DFT results

## Fe₈Ta₃Zr in R3m, No. 160
r²SCAN results
volume per atom: 14 Å^3/atom

## GeHRhSr in P4/nmm, No. 129
r²SCAN results
volume per atom: 18 Å^3/atom

## Pd₄Pt₃Zn in C2/m, No. 12
r²SCAN results
volume per atom: 15 Å^3/atom

## NiPZr₂ in Amm2, No. 38
r²SCAN results
volume per atom: 17 Å^3/atom

## AlCr₄Hf in F4̄3m, No. 216
r²SCAN results
volume per atom: 15 Å^3/atom

## AgCs₂I₆Np in P3̄m1, No. 164
r2SCAN+U results
volume per atom: 45 Å^3/atom

## TiNbRh2 in P4/mmm
r²SCAN results
volume per atom: 15 Å^3/atom

## Ni₃Pd in Pmm2, No. 25
r²SCAN results
volume per atom: 12 Å^3/atom

## C6H12N2O8S3Zn in P21
r2SCAN+rVV10 results
volume per atom: 10 Å^3/atom
lab value: volume 10.40 Å³/atom (291 K, diffraction)

## Br₄CaTl₂ in Pbam, No. 55
r2SCAN+rVV10 results
volume per atom: 34 Å^3/atom

## ClGd₃S₈Si₂ in C2/c, No. 15
r²SCAN results
volume per atom: 22 Å^3/atom

## Li₂Ag₄P₆O₁₈·2H₂O in P1̄, No. 2
r²SCAN results
volume per atom: 12 Å^3/atom
lab value: volume 11.97 Å³/atom (diffraction)

## Cl₄EuSr in P4/mmm, No. 123
r2SCAN+rVV10 results
volume per atom: 28 Å^3/atom

## V3W4Mo4 in C2/m
r²SCAN results
volume per atom: 15 Å^3/atom

## C₂₀H₃₂Cl₉In₃P₄ in P1, No. 1
r2SCAN+rVV10 results
volume per atom: 14 Å^3/atom

## P₂Pb₃S₈ in P2₁3, No. 198
r2SCAN+rVV10 results
volume per atom: 25 Å^3/atom

## AlFeLa₂O₆ in R3̄, No. 148
r2SCAN+U results
volume per atom: 12 Å^3/atom

## AlIn₂ in C2/c, No. 15
r²SCAN results
volume per atom: 23 Å^3/atom

## NaSSbSe in R3m, No. 160
r²SCAN results
volume per atom: 24 Å^3/atom

## La₂O₄Pr₂Se₃ in Amm2, No. 38
r²SCAN results
volume per atom: 21 Å^3/atom

## Ca₃Cl₁₂Cs₄In in Im3̄m, No. 229
r2SCAN+rVV10 results
volume per atom: 31 Å^3/atom

## AlO₆PdSr₂ in R3̄m, No. 166
r²SCAN results
volume per atom: 12 Å^3/atom

## AlIn₂Sr₂ in C2/m, No. 12
r²SCAN results
volume per atom: 31 Å^3/atom

## K2HgZnBr6 in R3
r2SCAN+rVV10 results
volume per atom: 32 Å^3/atom

## MoSnTi₂ in Cmcm, No. 63
r²SCAN results
volume per atom: 17 Å^3/atom

## Ce₂Cl₆Li in P2₁/c, No. 14
r2SCAN+U results
volume per atom: 25 Å^3/atom

## Cs₂HgP₂S₆ in R3̄m, No. 166
r2SCAN+rVV10 results
volume per atom: 26 Å^3/atom

## Rh5Ir in C2/m
r²SCAN results
volume per atom: 14 Å^3/atom

## NaHgGaF6 in P-31c
r²SCAN results
volume per atom: 14 Å^3/atom

## C₂GeMg₃Ni₉ in P3̄m1, No. 164
r²SCAN results
volume per atom: 12 Å^3/atom

## GaLa₂Sb in Cmcm, No. 63
r2SCAN+rVV10 results
volume per atom: 32 Å^3/atom

## LaNiPRhSb in P4/nmm, No. 129
r²SCAN results
volume per atom: 18 Å^3/atom